Computed values

| formula | symmetry | system | functional | remark | result | experiment |
|---|---|---|---|---|---|---|
| ScIn3C3 | P63/mmc, No. 194 | - | optB86b-vdW | doubtful: it includes the strain energy of another functional's geometry | formation energy per atom 0.51 eV atom⁻¹ | - |
| Zn2SeTe | R3m, No. 160 | R3m atomic arrangement with 38% mixed pairs | DFT-PBEsol | - | cell volume per atom 25.1 Å³ per atom | - |
| Tl3CdBi | P21/m, No. 11 | - | AM05 | doubtful: it includes the strain energy of another functional's geometry | formation energy per atom 0.02 eV atom⁻¹ | - |
| LiNbRuSi | F-43m, No. 216 | - | PBEsol+DMFT | - | max. long-lived d moment (PM state) 0.016 μB; instantaneous d-shell moment (maximum over sites) 1.701 μB | - |
| Tl2TeCl4Br2 | I4/mmm, No. 139 | - | OFR2 | - | conduction-band effective mass 0.47 m0 | - |
| Sc2Ni3MnGe4 | P-4m2 | - | DFT-PBEsol | doubtful | magnetic moment per atom 0.19 Bohr magnetons per atom | - |
| Mg5PdIn | P4/mmm, No. 123 | - | DFT (r2SCAN) | - | compression modulus 54 GPa | - |
| CeSF | P4/nmm | +0.75% biaxial strain in the (001) plane | PET-OMat-S (machine-learned potential) | - | cell volume per atom 18.5 Å³ per atom | unstrained CeSF (P4/nmm): volume = 18.45 Å³/atom (diffraction) |
| Ta2Pd4Cu3 | C2/m, No. 12 | - | DFT-PBEsol | - | density ρ 12.87 g/cc; nearest-neighbor distance averaged over all atoms 2.658 Å; unit-cell parameter a 8.560 Å; unit-cell edge length b 3.775 Å; lattice constant c 8.186 Å; interaxial angle β in the conventional cell 107.4 deg | - |
| Ti3Ni4 | I4/mmm, No. 139 | - | DFT-PBEsol | - | compression modulus 166 GPa | - |
| Nb2Mo5 | R-3m, No. 166 | - | PET-OMat-S (machine-learned potential) | - | formation energy per atom -0.08 eV atom⁻¹ | - |
| Al4NP2Sb | Pmm2, No. 25 | - | DFT-PBEsol | - | formation energy per atom -0.41 eV atom⁻¹ | - |